First-principles data

Ge3SiO8 (space group C2/m) by HSE06@PBE => calculated E_g 4.16 eV
LiO4I (space group I41/a), 2D form, 2L by PBE+D3(BJ) => E_vac − E_VBM 8.38 eV
rutile germania (001), t_film = 4.3 Å by DFT (LDA) => calculated E_g 0.72 eV; vs lab value: bulk GeO2 (rutile, P42/mnm): band gap 4.68 eV
RbAg2I3 (space group Cmcm) by DFT-PBEsol => V/N 37.2 Å^3/atom
beta-germanium nitride (0001), t_film = 4.6 Å by DFT-PBE (remark: doubtful: it includes the strain energy of another functional's geometry) => surface energy σ 1.98 J/m^2
dhcp aluminum, neutral monovacancy (V_Al) (site 1 of 2), 48-atom supercell, referenced to the pure elements by DFT (LDA) (remark: doubtful: it includes the strain energy of another functional's geometry) => E_form 0.60 eV
MoRuNi (001) (space group C2/m), t_film = 18.0 Å by DFT-r2SCAN => surface energy σ 3.07 J/m^2
CuInPI (11-20) (space group R3m), t_film = 18.6 Å by DFT (LDA) => E_vac − E_VBM 5.08 eV
Hf3TiN4 (space group Cmmm), substitutional W on the Hf site (W_Hf) (site 1 of 2), W doping level: 16.7% by DFT-PBE => DOS within ~0.4 eV of E_F 0.346 states/eV per atom
B20 nickel monosilicide (110) (space group P213), t_film = 9.5 Å by DFT-r2SCAN => ⟨d_NN⟩ 2.294 angstrom, z_max − z_min of the slab's atomic positions 9.031 angstrom, minimum nearest-neighbour distance 2.245 angstrom
GeBiSbSe4 (space group R3m), substitutional Pb on the Bi site (Pb_Bi), 1/4 substitution by rev-vdW-DF2 => a 4.049 angstrom, unit-cell edge length c 38.99 angstrom, ⟨d_NN⟩ (dopant site, 6-fold coordination) 3.007 angstrom, relative change in mean atomic volume -0.824 %
Hf2ZrS4Se2 (space group C2/m), 2D form, 1L nanosheet by DFT (LDA) => CBM depth below vacuum 5.37 eV
ZnGePAs (space group R3m) by DFT-PBEsol => a 3.919 angstrom, unit-cell edge length c 19.10 angstrom, volumetric mass density 4.783 g/cc, ⟨d_NN⟩ 2.343 angstrom, minimum nearest-neighbour distance 2.278 angstrom
schiavinatoite (BNbO4) by DFT-PBE => calculated minimum direct band gap 2.667 eV
L10 TiGa (110), t_film = 21.6 Å by DFT-PBEsol => ⟨d_NN⟩ 2.768 angstrom, z_max − z_min of the slab's atomic positions 19.83 angstrom, minimum nearest-neighbour distance 2.733 angstrom
InGaSb2 (010) (space group Cm), t_film = 11.4 Å by PBE+D4 (remark: doubtful) => DOS within ~0.2 eV of E_F 0.423 states/eV per atom
MnFeP2Te6, 2D form by DFT-PBE => DOS within ~0.4 eV of E_F 0.625 states/eV per atom, maximum site-projected spin moment 2.957 μ_B
vacancy-ordered double perovskite rubidium hexachlorotellurate (111), t_film = 6.1 Å by DFT (LDA) => CBM depth below vacuum 3.62 eV
molybdenum phosphide (MoP) (space group P3m1), neutral P on the Mo site (P_Mo), 36 atoms per supercell by DFT-PBE => average outward relaxation of the first-neighbor shell around the defect -0.010 angstrom, largest host-atom relaxation distance 0.071 angstrom
TaSiC2 (space group P3m1), substitutional P on the C site (P_C) (next to 3 Si and 1 Ta), P doping level: 25% by DFT-PBE => DOS within ~0.4 eV of E_F 0.257 states/eV per atom
3R-MoSe2 (space group R3m) by rev-vdW-DF2 => harmonic mean of the directional hole effective masses 0.972 mₑ; vs lab value: MoSe2 (P63/mmc): hole mass 0.6 m_e (monolayer, 80 K, micro-ARPES)
Ba2ZrHfO6 (space group Fm-3m) by DFT-PBEsol => V/N 14.4 Å^3/atom
ScGaO3 (space group R3c) by MACE-MPA-0+D3(BJ) (machine-learned potential) => bulk modulus K 179 GPa
CoNiGeSi (010) (space group Pmc21), t_film = 11.6 Å by SevenNet-l3i5 (machine-learned potential) => surface energy σ 1.66 J/m^2